| Formula | Symmetry | Case | Method | Enthalpy of formation [eV atom⁻¹] | experimental value |
|---|---|---|---|---|---|
| BaYSnP3 | C2/m | no spin | r2SCAN | -1.03 | - |
| Pb₂(BF₄)F₃ | P1̄ | - | r2SCAN+rVV10 | -2.83 | - |
| Cu2ZnS3 | P63/mmc | - | r2SCAN+rVV10 | -0.32 | - |
| CaTaN2 | R-3m | - | r2SCAN | -1.43 | formation enthalpy -643.7 kJ/mol, or -1.668 eV/atom (powder, high-temperature oxide melt drop solution calorimetry) |
| Cd₂Sb₂Se₃S₂ | R3m | - | r2SCAN+rVV10 | -0.38 | - |
| Hf2TaC3 | Immm | - | r2SCAN | -0.99 | - |
| In4GaAs5 | C2 | - | HSE06 | -0.36 | - |
| Ge₃As₂Te₆ | P6₃mc | - | rev-vdW-DF2 | -0.03 | - |
| Ba₃Co₄Al₁₇ | Cmmm | - | r2SCAN | -0.38 | - |
| CoNb₄Te₄ | I4/m | - | LDA | -0.31 | - |
| Ni₃Pt₂Te | P4/nmm | - | r2SCAN | -0.14 | - |
| NiZn₃ | I4/mmm | - | r2SCAN | -0.17 | - |
| Sr₆Cr₂Ge₃MoO₁₈ | P3̄m1 | - | r2SCAN | -2.62 | - |
| HfSn₂S₆ | P3̄1m | - | HSE06 | -0.81 | - |
| ordered Cs₂In₁.₅Al₀.₅SiP₄ | C2 | - | r2SCAN+rVV10 | -0.55 | - |
| Ru₁₄B₉ | P6₃/mmc | - | r2SCAN | -0.24 | - |
| Ca₅Cd₃O₈ | R3̄m | - | r2SCAN+rVV10 | -2.56 | - |
| Sr₂ZnO₃ | Immm | - | r2SCAN | -2.45 | - |
| TiNiRh2 | P63/mmc | - | r2SCAN | -0.58 | - |
| CdS | C2/m | - | r2SCAN+rVV10 | -0.73 | CdS (α, wurtzite, P63mc): formation enthalpy -0.748 eV/atom (298 K) |
| Zr₁₆Te₃₁ | P3m1 | - | r2SCAN | -1.04 | - |
| Sn2Se3 | C2/m | - | r2SCAN+rVV10 | -0.41 | - |
| LiCaPd | P4/nmm | - | r2SCAN | -0.47 | - |
| RaAg₂GeS₄ | I222 | - | r2SCAN+rVV10 | -0.91 | - |
| Ti3Ge2Si2Se | I-4m2 | - | r2SCAN | -0.68 | - |
| KLiSi₁₀O₂₁ | P2/c | - | r2SCAN+rVV10 | -2.95 | - |
| ScNbNi₆ | P6̄m2 | - | r2SCAN | -0.35 | - |
| Ta8Ni15Pt8 | P-4m2 | no spin | r2SCAN | -0.51 | - |
| Cs₅AsS₄F₂ | Amm2 | - | HSEsol | -1.54 | - |
| SiC | Pbam | - | r2SCAN+rVV10 | -0.29 | SiC (phase not stated): formation enthalpy -65.3 kJ/mol (298 K, marked uncertain) |
| Sn2Nb2O7 | P21 | - | r2SCAN+rVV10 | -2.33 | - |
| Ge₁₁Se₂₀F₄ | P4̄ | - | r2SCAN+rVV10 | -0.61 | - |